Calculated properties

* CrGa₄ [Im3̄m]: DFT (PBE) electronic DOS in a window of about ±0.4 eV centered on the Fermi energy 0.145 states/eV per atom
* Cs₂CuSbF₆ [P4/mmm], 2.5 GPa: PET-OMAD-S (machine-learned potential) volume per atom 17.3 Å^3/atom
* WS2 [P63/mmc], +2.4% biaxial strain in the (0001) plane: GFN1-xTB (tight binding) strain energy per atom 13.96 meV atom⁻¹, direction-averaged in-plane stress σip (positive for tension) 5.250 GPa
* Sn₂GeSi [I2₁2₁2₁]: revPBE E_f 0.10 eV/atom
* Hg₂SSe [P3m1]: DFT (PBE) (remark: doubtful) Hill-averaged shear modulus GH 13.77 GPa, polycrystalline Young's modulus (Hill) 37.51 GPa, elastic modulus C11 64.56 GPa, elastic modulus C12 39.93 GPa, elastic modulus C13 30.89 GPa, elastic modulus C33 76.89 GPa
* MgCd₂Se₃ [P3m1]: r2SCAN+D4 volume per atom 27.7 Å^3/atom
* MgZnO₂ [Cm], (100) plane strained biaxially by +2%, remaining dimensions unchanged: DFT (PBEsol) direction-averaged hole mass mh (harmonic mean) 0.946 m_0, strain energy per atom 8.630 meV atom⁻¹, direction-averaged in-plane stress σip (positive for tension) 5.622 GPa
* TiVS4, sheet: DFT (PBE) (remark: doubtful) net spin moment 0.05 μB per atom
* GaAlP₂ [P3m1], at the lattice parameters of GaAlAs₂: PET-MAD-S 1.6+D3(BJ) (machine-learned potential) incompressibility 52 GPa
* SnF2 [Fm-3m]: DFT-LDA volume per atom 15.5 Å^3/atom [experiment: SnF2 (P212121): volume = 18.11 Å³/atom (diffraction)]
* InBN₂ [R3], 10 GPa: r2SCAN+D3(BJ) unit-cell parameter a 5.053 Å, c 18.08 Å, calculated density 5.745 g/cm³, avg. NN distance rNN 1.614 Å, minimum first-shell coordination distance d_min of N 1.403 Å, longest N–X distance (X = first-shell neighbor) 1.531 Å
* B3 AlP, +3% uniaxial deformation along [001]: LAK strain energy per atom 6.124 meV atom⁻¹, uniaxial tensile stress (negative in compression) 3.248 GPa
* Fe6PdPt [P4/mmm]: PET-OMat-S (machine-learned potential) E_f -0.01 eV/atom
* lacunar spinel Mo₄AlS₈ [F4̄3m], (001)-plane biaxial strain: -1.5%: MACE-MPA-0 (machine-learned potential) volume per atom 17.8 Å^3/atom [experiment: unstrained Mo4AlS8 (F-43m): volume = 17.65 Å³/atom (diffraction)]
* Re₃Co₃Pt₂ [P6̄m2]: PET-OMat-S (machine-learned potential) elastic modulus C44 104.3 GPa
* MoSeTe, ultrathin sheet: DFT (PBE) computed VBM–CBM gap 1.10 eV
* C11b Hf₂Cu, (001)-plane biaxial strain: -1.6%: r2SCAN meta-GGA strain component in the direction normal to (001) 1.795 %
* cubic perovskite BaTiO₃: HSE03 computed VBM–CBM gap 2.83 eV [experiment: band gap = 3.41 eV (thermal gap from high-temperature equilibrium conductivity (above 600 C), conductivity minimum vs PO2)]
* SnZrO₃ [P4mm]: rVV10 direction-averaged hole mass mh (harmonic mean) 0.531 m_0
* ZnSn₅O₆ [Cm]: r2SCAN+rVV10 me* 0.31 m_0
* RbLaHfZrO6 [Cm]: DFT (PBE) minimum first-shell coordination distance d_min of Hf 2.062 Å, longest Hf–X distance (X = first-shell neighbor) 2.134 Å
* CrMo₅N₆ [P3̄m1]: PET-OMat-S (machine-learned potential) incompressibility 316 GPa
* CoZn2O3 [Cm]: DFT-LDA volume per atom 11.2 Å^3/atom
* InSn [P63/mmc]: revTPSS volume per atom 28.2 Å^3/atom
* HfPt₂Se₆ [P3̄m1], -0.5% uniaxial deformation along [11̄00]: rSCAN electronic DOS in a window of about ±0.2 eV centered on the Fermi energy 0.101 states/eV per atom
* Ta₄WVC₆ [P3m1]: r2SCAN meta-GGA electronic DOS in a window of about ±0.4 eV centered on the Fermi energy 0.360 states/eV per atom
* FeAg₃ [Pm3̄m], at the lattice parameters of AlAg₃: r2SCAN+rVV10 net spin moment 0.78 μB per atom
* In₂GaAlP₄ [Pm]: revTPSS (remark: doubtful: it includes the strain energy of another functional's geometry) E_f -0.30 eV/atom
* YNbO₂S₂ [P4̄m2]: SevenNet-l3i5 (machine-learned potential) (remark: without LO-TO splitting) highest-frequency Γ mode without LO–TO splitting 390 cm-1
* Ba₂ZrSnO₆ [Fm3̄m], +1.5% uniaxial deformation along [111]: DFT (PBE) me* 0.45 m_0
* LiIn [Pm3̄m]: DFT-LDA (remark: doubtful) electronic DOS in a window of about ±0.2 eV centered on the Fermi energy 0.280 states/eV per atom
* MnZrO₃ [R3c]: DFT (PBE) largest local magnetic moment (spin contribution) 4.253 Bohr magnetons